First-principles data

crystal  symmetry  case  experimental value  method  remark  volume [Å3/atom]
isoferroplatinum (FePt$_{3}$)  -  uniaxial [111] strain of -0.8%  unstrained FePt3 (Pm-3m): volume = 14.42 Å³/atom (diffraction)  MACE-MPA-0 (machine-learned potential)  not the ground state  15
Ga2 O6 Sr3  R$\bar{3}$c  -  -  DFT-HSE06  -  16
BaSrCo4P8  P4/mmm  +1% biaxial strain in the (001) plane  -  DFT-r2SCAN  -  17
C7H9NO6S  P-1  at 1.5 GPa  C7H9NO6S (P-1) at ambient pressure: volume = 9.66 Å³/atom (293 K, diffraction)  SevenNet-l3i5+D3(BJ) (machine-learned potential)  -  8
hexagonal ZrO  P$\bar{6}$2m  P = 20 GPa  ZrO (Fm-3m) at ambient pressure: volume = 12.33 Å³/atom (diffraction)  DFT-r2SCAN  -  12
Hf1 Pt1 Se8 Zr2  Pm  -  -  r2SCAN+D3(BJ)  -  24
Co1 Ir2 Mn13  P4/mmm  -  -  HSE03  doubtful: it relaxed to a cell whose proportions differ from the given one's by over 8%  16
O1 Sc2 Y2  P4/mmm  P = 4 GPa  -  r2SCAN-L  -  21
Co2 Li1 Sc4  R$\bar{3}$m  -  -  PET-OMat-S (machine-learned potential)  -  18
LaAgSb  P63/mmc  -  -  DFT-PBEsol  -  26
spinel MgTi$_{2}$O$_{4}$  -  ε$_{biax}$ = -2.4% in the (111) plane  -  DFT-PBEsol  -  10
HgPb3Se2Te2  R3m  -  -  DFT-r2SCAN  -  31
Mo4 Ta1 Zr1  Cmmm  -  -  CHGNet 0.3.0 (machine-learned potential)  -  17
C1 Se2  P4$_{2}$/mnm  initial symmetry P42/mnm  -  r2SCAN+rVV10  -  30
Cl6 Ti1 Zn1  Fm$\bar{3}$m  -  -  DFT-r2SCAN  -  27
Co1 Fe2 Pt3  Pmm2  -  -  PET-OMat-S (machine-learned potential)  -  14